sodalite-type Al<sub>3</sub>Li<sub>4</sub>Si<sub>3</sub>O<sub>12</sub>Cl by r²SCAN, of the electrons alone, at long wavelengths -> refraction index 1.536, optical birefringence 0.000
TbInTa2O8 (space group P2) by r²SCAN, of the electrons alone, at long wavelengths -> refraction index 2.098, optical birefringence 0.088
LuCuSe2 (space group P3m1) by r²SCAN, of the electrons alone -> refraction index 2.925, optical birefringence 0.110
trigonal AgI (space group P3m1) by r²SCAN, of the electrons alone, at long wavelengths -> refraction index 2.301, optical birefringence 0.021 [expt.: AgI (iodyrite, P63mc): size of the birefringence 0.01 (single crystal, at 589 nm); AgI (phase not stated): refractive index 2.22]
orthorhombic AgCsBr<sub>2</sub> (space group Cmcm) by r²SCAN, of the electrons alone -> refraction index 1.841, optical birefringence 0.032
half-Heusler IrTiSb by r²SCAN, of the electrons alone, at long wavelengths -> refraction index 4.027, optical birefringence 0.000
orthorhombic ZrAgCsS<sub>3</sub> (space group Cmcm) by r²SCAN, of the electrons alone, at long wavelengths -> refraction index 2.564, optical birefringence 0.740
monoclinic TiCa<sub>2</sub>O<sub>4</sub> (space group P2<sub>1</sub>/c) by r²SCAN, of the electrons alone, at long wavelengths -> refraction index 2.137, optical birefringence 0.055
orthorhombic MgLa<sub>2</sub>O<sub>4</sub> (space group Cmce) by r²SCAN, of the electrons alone, at long wavelengths -> refraction index 2.111, optical birefringence 0.112
monoclinic Nb<sub>2</sub>BiAcO<sub>8</sub> (space group C2) by r²SCAN, of the electrons alone, at long wavelengths -> refraction index 2.268, optical birefringence 0.144
inverse perovskite BaLiF<sub>3</sub> by r²SCAN, of the electrons alone, at long wavelengths -> refraction index 1.580, optical birefringence 0.000 [expt.: refractive index 1.544 (at 632.8 nm)]
rhombohedral W<sub>3</sub>Nb<sub>5</sub>Li<sub>5</sub>O<sub>24</sub> (space group R3) by r²SCAN, of the electrons alone, at long wavelengths -> refraction index 2.256, optical birefringence 0.059
tetragonal CuTlSe (space group P4/nmm) by r²SCAN, of the electrons alone, at long wavelengths -> refraction index 3.780, optical birefringence 0.583
rhombohedral Bi<sub>2</sub>C<sub>3</sub>N<sub>6</sub> (space group R-3c) by r²SCAN, of the electrons alone, at long wavelengths -> refraction index 2.274, optical birefringence 0.819
cubic WSnCu<sub>6</sub>Se<sub>8</sub> (space group F-43m) by r²SCAN, of the electrons alone, at long wavelengths -> refraction index 3.041, optical birefringence 0.000
monoclinic NaOH (space group Cm) by r²SCAN, of the electrons alone, at long wavelengths -> refraction index 1.503, optical birefringence 0.022 [expt.: NaOH (orthorhombic, Cmcm): refractive index 1.47 (at 589 nm, middle principal value)]
PbFCl-type SrClF by r²SCAN, of the electrons alone, at long wavelengths -> refraction index 1.661, optical birefringence 0.018 [expt.: refractive index 1.651 (tetragonal, at 589 nm, in the basal plane)]
FeTeSe (space group Pmn21) by r²SCAN, of the electrons alone -> refraction index 4.361, optical birefringence 0.542
HoPb₂SbO₆ (space group P2₁/c) by r²SCAN, of the electrons alone, at long wavelengths -> refraction index 2.294, optical birefringence 0.023
monoclinic TaNdO<sub>4</sub> (space group P2<sub>1</sub>/c) by PBEsol, of the electrons alone, at long wavelengths -> refraction index 2.265, optical birefringence 0.054
monoclinic BiBa<sub>2</sub>SbO<sub>6</sub> by r²SCAN, of the electrons alone, at long wavelengths -> refraction index 2.214, optical birefringence 0.028
monoclinic YSbF<sub>6</sub> (space group Pm) by r²SCAN, of the electrons alone, at long wavelengths -> refraction index 1.705, optical birefringence 0.054
Rb2NaGaF6 (space group Fm-3m) by r²SCAN, of the electrons alone, at long wavelengths -> refraction index 1.450, optical birefringence 0.000
rhombohedral BiCsF<sub>6</sub> (space group R-3) by r²SCAN, of the electrons alone, at long wavelengths -> refraction index 1.491, optical birefringence 0.013
monoclinic In<sub>2</sub>C<sub>3</sub>N<sub>6</sub> (space group C2/m) by r²SCAN, of the electrons alone, at long wavelengths -> refraction index 1.952, optical birefringence 0.656
monoclinic HfCaSiO<sub>5</sub> (space group C2/c) by r²SCAN, of the electrons alone, at long wavelengths -> refraction index 1.828, optical birefringence 0.067
tetragonal V<sub>2</sub>O<sub>5</sub> (space group P-4m2) by r²SCAN, of the electrons alone, at long wavelengths -> refraction index 2.423, optical birefringence 0.399 [expt.: V2O5 (Pmmn): refractive index 2.42]
tetragonal BeCdSiO<sub>4</sub> (space group I-4) by r²SCAN, of the electrons alone, at long wavelengths -> refraction index 1.755, optical birefringence 0.035
KScMo2O8 (space group P-3m1) by r²SCAN, of the electrons alone, at long wavelengths -> refraction index 1.768, optical birefringence 0.075
NaHfF5 (space group Pnma) by r²SCAN, of the electrons alone, at long wavelengths -> refraction index 1.436, optical birefringence 0.042
orthorhombic BeSrF<sub>4</sub> (space group Pna2<sub>1</sub>) by r²SCAN, of the electrons alone, at long wavelengths -> refraction index 1.454, optical birefringence 0.010
ThGeO4 (space group I41/a) by r²SCAN, of the electrons alone, at long wavelengths -> refraction index 2.028, optical birefringence 0.000 [expt.: ThGeO4 (I41/amd): refractive index 1.954 (at 589 nm, along c, polarizing microscope)]